DFT results

[LDA] Mo2SeS3, freestanding sheet: calculated smallest valence-to-conduction band gap at the same k-point = 1.762 eV
[PBEsol] Pb2SeTe (space group P-6m2), at 8 gigapascals: mass per unit volume = 7.856 g/cc, average distance from each atom to its closest neighbor = 2.894 angstrom, average nearest-neighbor distance at the 4-coordinate Pb site = 2.924 angstrom
[PBE] marcasite FeS2 (space group Pnnm), +0.8% uniaxial strain along [001]: strain energy = 0.646 meV/atom, applied uniaxial stress (σ > 0 for tension) = 2.055 GPa
[PBEsol] Li2PtF6 (lithium hexafluoroplatinate(IV)) (space group P42/mnm), +3% equibiaxial strain in (001), other strain components zero (remark: without LO-TO splitting): top zone-centre optical mode = 614 cm⁻¹
[HSE06] wurtzite cuprous chloride: calculated energy band gap = 1.65 eV; vs observed: CuCl (F-43m): band gap = 3.4 eV (direct)
[SevenNet-0 (machine-learned potential)] Ta2GaAl (space group Pmmm), -2.25% biaxial strain parallel to (001) (remark: doubtful: it relaxed to a cell whose proportions differ from the given one's by over 8%): strain energy = 4.100 meV/atom, mean in-plane stress (negative in compression) = -1.347 GPa
[PBE] HfTaO4 (space group I41/a): formation energy per atom = -2.89 eV per atom
[PBE] Zr2N2O (space group P1), -3% strain applied along the [001] axis: calculated energy band gap = 1.88 eV
[HSE06] TiSi2O6 (space group C222): calculated smallest valence-to-conduction band gap at the same k-point = 5.957 eV
[PW91] Hg3S2Se (space group P3m1): B_0 = 48 GPa
[LDA] Nb2S3Se (space group P3m1) (remark: doubtful: it includes the strain energy of another functional's geometry): formation energy per atom = -1.16 eV per atom
[rSCAN] GaAlP2 (space group P-4m2), +0.75% uniaxial strain along [100]: strain energy = 0.505 meV/atom, applied uniaxial stress (σ > 0 for tension) = 1.100 GPa
[PBEsol+D3(BJ)+SOC] rock-salt HgS (space group Fm-3m), at 8 GPa: D(E) averaged from about 0.2 eV below to about 0.2 eV above E_F = 0.405 states/eV per atom, ⟨v_F⟩ = 6.741 10⁵ m/s
[PET-OMat-S+D3(BJ) (machine-learned potential)] wurtzite aluminium phosphide: volume per atom = 20.3 Å³ per atom
[PBE] CaCd2As2 (space group P-3m1): lowest optical phonon frequency at Γ (imaginary shown as negative) = 63.58 cm⁻¹
[r2SCAN] Li4BaMgSi2 (space group Pmm2), -3.6% biaxial strain parallel to (100): volume per atom = 19.9 Å³ per atom
[PBEsol0] Pb2SSe (space group P3m1): calculated smallest valence-to-conduction band gap at the same k-point = 2.225 eV; vs observed: PbS0.5Se0.5 (alloy, Fm-3m): band gap = 0.33 eV (300 K)
[PBE] orthorhombic lanthanum dititanate (space group Cmc21), -1.5% biaxial strain parallel to (001): lattice parameter along the a axis = 3.844 angstrom, lattice constant b = 25.45 angstrom, unit-cell parameter c = 5.801 angstrom, mass per unit volume = 5.683 g/cc, average distance from each atom to its closest neighbor = 1.970 angstrom, shortest La–X distance (X in the first shell) = 2.387 angstrom; vs observed: unstrained La2Ti2O7 (monoclinic layered perovskite, P21): density = 5.78 g/cm³ (theoretical density from unit cell)
[PBE] Ba4GaTaO8 (space group C2/m), +3.6% strain applied along the [100] axis: maximum first-shell Ba–neighbour separation r_max = 3.008 angstrom, ⟨ε_⊥⟩ = -0.991 %
[PET-OMAD-S (machine-learned potential)] GaAl3As4 (space group Cm), Cm configuration, 46% heteroatomic pairs: total energy minus that of the Cm configuration in which 42% of pairs are unlike = 0.316 meV/atom
[optB88-vdW] Ti2MoWCN (space group Imm2), +0.5% biaxial strain in the (001) plane: D(E) averaged from about 0.2 eV below to about 0.2 eV above E_F = 0.837 states/eV per atom, strain energy = 0.960 meV/atom, mean in-plane stress (negative in compression) = 2.107 GPa
[WC] half-Heusler TaFeSb: calculated smallest valence-to-conduction band gap at the same k-point = 1.530 eV
[PBEsol] PbMg5S3Se3 (space group Cm), at 8 gigapascals: volume per atom = 21.3 Å³ per atom
[r2SCAN] InGaAl2O6 (space group R3), R3 configuration, 88% heteroatomic pairs: mass per unit volume = 5.706 g/cc, average distance from each atom to its closest neighbor = 1.913 angstrom, lattice parameter along the a axis = 5.019 angstrom, unit-cell parameter c = 26.77 angstrom
[PBE] YAlO3 (space group R-3c): volume per atom = 10.3 Å³ per atom; vs observed: YAlO3 (P63/mmc): volume = 12.34 Å³/atom (diffraction)
[LDA] SnSi3C2Ge2 (space group Cm), +1% equibiaxial strain in (001), other strain components zero: calculated energy band gap = 0.00 eV
[MACE-MPA-0 (machine-learned potential)] WMo5 (space group P4/mmm), -1.6% strain applied along the [001] axis: strain energy = 5.384 meV/atom, applied uniaxial stress (σ > 0 for tension) = -6.806 GPa
[WC] Au (gold) (space group Fm-3m): B_0 = 162 GPa; vs observed: bulk modulus = 171 GPa (fcc, 298 K, from elastic constants)
[PET-OMat-S (machine-learned potential)] Li2Cu2MoS4 (space group I-42m): polycrystalline shear modulus in the Voigt-Reuss-Hill approximation = 23.13 GPa, Hill Young's modulus E_H = 59.72 GPa, elastic modulus C11 = 76.34 GPa, elastic modulus C12 = 32.15 GPa, elastic modulus C13 = 35.36 GPa, elastic modulus C33 = 70.00 GPa
[PBEsol] Li2CuNbO4 (space group P-6m2): calculated energy band gap = 0.00 eV
[HSE03] 1T-hafnium disulphide (space group P-3m1), -3% equibiaxial strain in (0001), other strain components zero: calculated smallest valence-to-conduction band gap at the same k-point = 2.188 eV
[PBE] RuIr3Si8 (space group C2/m) (remark: doubtful: it includes the strain energy of another functional's geometry): formation energy per atom = -0.40 eV per atom